Simulation summary

When La2Zn3Ga2 (C2/m) is calculated with r2SCAN+SOC, the DOS near EF (about ±0.4 eV) is 0.549 states/eV per atom.
When a Si atom occupying a Ge lattice site (Si_Ge) (9-fold site) in LaRh6Ge4 (P-6m2) (doped with 25% silicon) is calculated with optB88-vdW, the DOS near EF (about ±0.4 eV) is 0.395 states/eV per atom.
We ran PBEsol on Lu substituting for Nb in Nb2AlC MAX phase (P63/mmc) (1 in 16) and found that its substitution energy is 0.44 eV.
When GdAg2 (I4/mmm) is calculated with v2-sregTM, the DOS near EF (about ±0.2 eV) is 0.482 states/eV per atom, the average Fermi velocity is 4.905 10⁵ m/s, the spin polarisation in the vicinity of the Fermi level is 2.20 % and the largest on-site spin moment is 6.870 μB.
When the (0001) facet of rhombohedral NdOF (13.0 Å thick layer) is calculated with PBEsol (remark: doubtful: the run may have ended in a false, metastable or unconverged electronic or spin state), the largest on-site spin moment is 2.893 μB.
When a neutral O vacancy (site 1 of 3) in Pb3Mn3P2TeO14 (P321) (46-atom cell, from the pure elements) is calculated with HSE06 (remark: not the ground state), the defect formation energy is 4.38 eV.
We ran TASK on Pb7HgTe8 (Pmmm) and found that its theoretical maximum gap around the Fermi energy is 0.399 eV and its theoretical gap between the highest occupied and lowest unoccupied levels is 0.399 eV.
We ran HSE06 on a Cd atom occupying a Zn lattice site (Cd_Zn) in ZnIn2S2Se2 (P1) (1 out of 5) and found that its theoretical maximum gap around the Fermi energy is 2.193 eV and its theoretical gap between the highest occupied and lowest unoccupied levels is 2.193 eV.
We ran LDA on the (010) facet of Mg2GaGe (P21/m) (4.0 Å thick layer) (remark: doubtful: it includes the strain energy of another functional's geometry) and found that its E_surf is 0.78 J/m^2.
When La12Y3In (P4/mmm) is calculated with PBEsol, the DOS near EF (about ±0.4 eV) is 1.408 states/eV per atom.
When Pd2NiTe6 (P-31m) is calculated with PET-OMat-S (machine-learned potential), the bulk modulus B0 is 54 GPa.
When a sheet of SnPtO4 (C2/m) (1 layer) is calculated with sX-LDA, the theoretical Eg^dir is 3.931 eV.
When a Li atom occupying a Sn lattice site (Li_Sn) in NaCl-type SnSe (1 out of 16) is calculated with SCAN+rVV10 (remark: doubtful: it includes the strain energy of another functional's geometry), the substitution energy is -1.67 eV.
When a neutral Te vacancy (site 2 of 2) in Fr3TeSe (P3) (30-atom cell, from the pure elements) is calculated with r²SCAN (remark: doubtful), the defect formation energy is 3.33 eV.
We ran PBEsol on the (11-20) facet of CdSnS2 (P63mc) (9.9 Å thick layer) and found that its theoretical Eg^dir is 1.373 eV.
We ran SevenNet-0 (machine-learned potential) on a neutral Nb-on-Mo antisite (site 2 of 5) in Nb3Mo5CN7 (Pm) (32-atom cell, from the pure elements) and found that its defect formation energy is -1.00 eV.
When the (001) facet of LiBaGaP2 (C2/m) (8.3 Å thick layer) is calculated with r2SCAN+D3(BJ), the theoretical Eg^dir is 1.219 eV.
When CaIrO3 (Cmcm) is calculated with GAM (remark: doubtful), the net spin moment is 0.16 μ_B/atom. In the lab, it shows a saturation moment per atom of 0.008 μB (polycrystal, 5 K, SQUID magnetometry).
When a F atom occupying a C lattice site (F_C) in AgBC4N4 (P-43m) (1 out of 12) is calculated with LDA, the total spin moment ms of the cell is 1 μB and the largest on-site spin moment is 1.392 μB.
When WAs4 (C2/c) is calculated with r²SCAN, the lattice constant a is 5.762 Å, the cell length b is 11.84 Å, the c lattice constant is 6.201 Å, the density ρ is 8.099 g/cm³, the mean nearest-neighbor separation is 2.459 Å and the conventional unit-cell parameter β is 110.4 deg.
We ran HSE06 on Na2MnBr2Cl2 (Pmm2) and found that its bulk modulus B0 is 17 GPa.
When Sn2TiTe6 (P-31m) is calculated with rev-vdW-DF2, the V/N is 30.4 Å^3/atom.
We ran PBEsol on a slab model of the (11-20) surface of BaMoF6 (~11 Å thick, indexed on the ordered crystal's axes, outermost F replaced by Cl) and found that its theoretical Eg is 0.00 eV.
When the (001) facet of CsBH4 (F-43m) (10.8 Å thick layer) is calculated with r²SCAN, the E_surf is 0.10 J/m^2.
We ran PBEsol on neutral interstitial In (In_i) in Ba3InSe4Cl (I4/mcm) (supercell size: 36 atoms, reference: pure elements) and found that its defect formation energy is 2.65 eV.
When a neutral In-on-P antisite (site 2 of 3) in In2PAs (Pmm2) (32-atom cell, from the pure elements) is calculated with PBEsol (remark: doubtful), the defect formation energy is 2.22 eV.
When a neutral O interstitial in Mg3PtPd2Zn3 (P-62m) (27-atom cell, from the pure elements) is calculated with PBEsol, the defect formation energy is -2.14 eV.
We ran PET-MAD-S 1.6 (machine-learned potential) on the (11-20) facet of ZrAgAl (P63/mmc) (6.8 Å thick layer) and found that its E_surf is 1.61 J/m^2.
When a Cu atom occupying an Ir lattice site (Cu_Ir) in MgTaIrZn (F-43m) (1 out of 8) is calculated with r2SCAN+SOC, the substitution energy is 2.42 eV.
When a neutral vacancy on the S sublattice (V_S) in GaSI (Pmn21) (supercell size: 36 atoms, reference: pure elements) is calculated with vdW-DF2 (remark: doubtful: it includes the strain energy of another functional's geometry), the defect formation energy is 2.29 eV.
When a Bi atom occupying a Te lattice site (Bi_Te) (next to 4 Hg) in Hg4Zn2Se3Te3 (Pm) (1 out of 6) is calculated with HSE06, the theoretical gap between the highest occupied and lowest unoccupied levels is 0.000 eV.
We ran r2SCAN+SOC on the (001) facet of Pt2Cu (Cmcm) (9.7 Å thick layer) and found that its DOS near EF (about ±0.2 eV) is 0.946 states/eV per atom.